How well do first-principles methods describe buetschliite-type K2Mn(SeO3)2?

### Curie-Weiss temperature
| source | value | notes |
|---|---|---|
| lab | -29.1 K | in the basal plane, with the field along a, from the magnetic susceptibility, on a single crystal |
| lab | -25.7 K | along c, from the magnetic susceptibility, on a single crystal |
| r2SCAN+U | -29 K | calculated |

### Lattice constant a
| source | value | notes |
|---|---|---|
| lab | 5.615 Å | diffraction |
| PBE+U | 5.71 Å | calculated |

### Volume
| source | value | notes |
|---|---|---|
| lab | 15.45 Å³/atom | diffraction |
| DFT (r2SCAN) | 15.39 Å³/atom | calculated |
| PBE+U | 16.31 Å³/atom | calculated |
| DFT (PBE) | 16.14 Å³/atom | calculated |
| r2SCAN+U | 15.45 Å³/atom | calculated |

### Lattice constant c
| source | value | notes |
|---|---|---|
| lab | 18.667 Å | diffraction |
| PBE+U | 19.06 Å | calculated |